First-principles data

Task: estimate the HSE06@PBE result for LuGaO₃ [C2/m].
Answer: theoretical Eg (direct) 4.877 eV

When In0.5Ga0.5N (alloy, wurtzite, P63mc) is measured, the band gap is 1.75 eV (film, 295 K, optical absorption).
Task: estimate the PBEsol result for InGaN2 [Cm] (-0.75% biaxial strain in the (010) plane).
Answer: theoretical Eg (direct) 0.515 eV

Q: What does B3LYP give for Tl₃Al₃P₃SbAs₂ [P31m] (at a pressure of 2 GPa)?
A: The theoretical Eg (direct) is 1.193 eV.

Task: estimate the r²SCANh result for HgBe₄SSe₄ [Imm2].
Answer: theoretical Eg (direct) 2.646 eV

As measured, unstrained Ga0.5In0.5P (alloy, F-43m) has a band gap of 1.98 eV.
Q: What does HSE06@PBE give for InGaP2 [Pmn21] (-1% uniaxial strain along [100])?
A: The theoretical Eg (direct) is 1.810 eV.

Q: What does BLYP give for Li2CdSiO4 [C2/m]?
A: The theoretical Eg (direct) is 2.878 eV.

Task: estimate the HSE06 result for Pb₂F₂ClBr [P4mm] (-1.5% [100] uniaxial strain).
Answer: theoretical Eg (direct) 4.091 eV

Q: What does r2SCAN give for ordered Hf₀.₅Zr₀.₅O₂ [I4₁/a]?
A: The theoretical Eg (direct) is 4.854 eV.